DFT results

Compound; Symmetry; Case; Theory; Remark; Result; experimental value
monoclinic CrHfCa2O6; #6; -; PBE+U; -; "lattice parameter a 4.200 angstrom; lattice parameter b 3.996 angstrom; lattice constant c 7.697 angstrom; conventional-cell β 90.30 degrees"; -
NaCl-type RbI; -; -; r2SCAN; -; formation energy per atom -1.85 eV/atom; formation enthalpy = -333.9 kJ/mol (B1, 298.15 K)
orthorhombic ZnCd2Te3; #44; uniaxially strained by +1.5% along [001]; PBEsol; without LO-TO splitting; highest optical phonon frequency at Γ 174 cm-1; -
Sn3GeSSe2Te; -; sheet; PBE; -; "mean nearest-neighbour (NN) spacing 2.670 angstrom; vertical distance between the top and bottom atoms 3.086 angstrom; lattice parameter a 4.224 angstrom; lattice parameter b 8.770 angstrom; ⟨d_NN⟩ (Sn site, 5-fold coordination) 3.027 angstrom"; -
GeSi3O8; Cmmm; -; PBEsol; -; volume per atom 8.2 Å^3/atom; -
orthorhombic AlAg; #65; at a pressure of 10 GPa; r²SCAN+D3(BJ); -; "electronic DOS in a window of about ±0.2 eV centered on the Fermi energy 0.231 states/eV per atom; average Fermi velocity 10.43 10⁵ m/s"; -
tetragonal GaInMn6C2; #123; -3% (001) biaxial strain; PBE; -; volume per atom 11.2 Å^3/atom; -
trigonal ordered Si0.75Sn0.25; #156; at a pressure of 1.5 GPa; PBE; -; electronic DOS in a window of about ±0.4 eV centered on the Fermi energy 0.091 states/eV per atom; -
eta-Sn4Au; #68; -; PBEsol; -; volume per atom 24.8 Å^3/atom; Sn4Au (Aea2): volume = 24.84 Å³/atom (diffraction)
trigonal ordered In0.5Ga0.5Sb; #156; under biaxial strain of +2% in the (0001) plane, other dimensions fixed; PET-OMat-S+D3(BJ) (machine-learned potential); without LO-TO splitting; highest optical phonon frequency at Γ 192 cm-1; -
rhombohedral AlGaO3; #161; -; PBE; without LO-TO splitting; highest optical phonon frequency at Γ 685 cm-1; -
orthorhombic VTaTi2Si4; #47; uniaxially strained by -1.5% along [010]; MS2; -; theoretical band gap 0.00 eV; -
B2 AlPd; -; -; LDA; -; bulk modulus 183 GPa; -
cubic PbSnBa6O2; #225; -; SevenNet-0 (machine-learned potential); -; "polycrystalline P-wave velocity 3.311 km/s; transverse wave speed c_T in a polycrystalline solid 1.656 km/s; θ_D from elastic constants 170.7 K"; -
rhombohedral ordered In1.5Ga0.5O3; #146; under biaxial strain of +3% in the (0001) plane, other dimensions fixed; PET-OMat-S+D3(BJ) (machine-learned potential); -; "total energy per atom referenced to zero strain 27.14 meV/atom; direction-averaged in-plane stress σ_ip (positive for tension) 11.11 GPa"; -
Bi2Se; P-3m1; +1.2% biaxial strain in the (10-10) plane; PBEsol; -; "electronic DOS in a window of about ±0.4 eV centered on the Fermi energy 0.426 states/eV per atom; total energy per atom referenced to zero strain 1.588 meV/atom; direction-averaged in-plane stress σ_ip (positive for tension) 0.704 GPa"; -
cubic In4CdMgO8; #216; -; HSE06; -; theoretical band gap 2.98 eV; -
hexagonal MnSb; -; +2% (0001) biaxial strain; SevenNet-0 (machine-learned potential); -; "total energy per atom referenced to zero strain 5.055 meV/atom; direction-averaged in-plane stress σ_ip (positive for tension) 2.001 GPa"; -
Fe2Co4InSb; R-3m; +6.75% shear strain between [11-20] and [1-100]; PBE; -; theoretical band gap 0.00 eV; -
orthorhombic Pb3C2Ge; #36; -; PBE; -; formation energy per atom 1.17 eV/atom; -
trigonal ordered Sn0.4375Si0.5625; #156; lattice parameters set to Ge7Si9 values; PBE; -; electronic DOS in a window of about ±0.4 eV centered on the Fermi energy 0.220 states/eV per atom; -
Li2TaSbO6; R3; -; LDA; -; θ_D from elastic constants 607.6 K; -
hcp Cd; #194; -; PBEsol; -; volume per atom 20.8 Å^3/atom; volume = 21.59 Å³/atom (diffraction)
Cs2ZnSeSO6; R-3m; -0.5% biaxial strain in the (0001) plane; PBEsol; -; "total energy per atom referenced to zero strain 0.428 meV/atom; direction-averaged in-plane stress σ_ip (positive for tension) -0.701 GPa"; -
hcp Cu; -; uniaxially strained by +2% along [11-20]; PBE; -; "electronic DOS in a window of about ±0.2 eV centered on the Fermi energy 0.331 states/eV per atom; average Fermi velocity 9.629 10⁵ m/s; total energy per atom referenced to zero strain 1.647 meV/atom; axial stress under uniaxial loading (tensile positive) 2.356 GPa"; -
RbSn2PCl6; P4/mmm; +1.2% biaxial strain in the (100) plane; PBE; -; electronic DOS in a window of about ±0.2 eV centered on the Fermi energy 1.430 states/eV per atom; -
Sc2GaAl3N6; Cm; +2% uniaxial strain along [001], other dimensions held; PBEsol; -; conduction-band effective mass 0.28 m_0; -
monoclinic V4NbTa3O20; #6; -; PBE+U; -; net magnetic moment μ 0.00 μ_B/atom; -
orthorhombic CaGe; #63; -; PBE; -; volume per atom 25.2 Å^3/atom; -
trigonal SiC; #156; +3% (10-10) biaxial strain; PBE; -; conduction-band effective mass 0.37 m_0; unstrained SiC (phase not stated): electron mass = 0.6 m_e
trigonal MoW2N3; #156; -2% (0001) biaxial strain; PET-MAD-S 1.6 (machine-learned potential); -; volume per atom 11.6 Å^3/atom; -
trigonal Se; #152; -; PBE+D3(BJ); -; volume per atom 24.4 Å^3/atom; volume = 26.10 Å³/atom (diffraction)